Calculated properties

Q: What does DFT (LDA) give for Rh2PtCuAl4 (C222)?
A: The mean atomic volume is 13.3 A^3/atom.

Q: What does DFT-PBEsol give for RbAsCl3F (P1)?
A: The mean atomic volume is 30.0 A^3/atom.

Q: What does DFT-PBEsol give for BeHg4SSe4 (R3m)?
A: The mean atomic volume is 25.6 A^3/atom.

Q: What does HSE03 give for Pb3ZnSSe3 (Amm2)?
A: The mean atomic volume is 28.2 A^3/atom.

Experimentally, unstrained BaFeO3 (R3m) has a volume of 13.08 Å³/atom (293 K, diffraction).
Task: estimate the DFT-PBEsol result for BaFeO3 (Pm-3m) (-0.75% biaxial strain parallel to (001)).
Answer: mean atomic volume 11.6 A^3/atom

Q: What does DFT-PBEsol give for MoNi2Al (P4/mmm)?
A: The mean atomic volume is 12.2 A^3/atom.

Task: estimate the DFT-HSE06 result for HgZn5S3Se3 (P3m1).
Answer: mean atomic volume 22.5 A^3/atom

Q: What does DFT-HSE06 give for InGa2BAs2P2 (Cm)?
A: The mean atomic volume is 20.4 A^3/atom.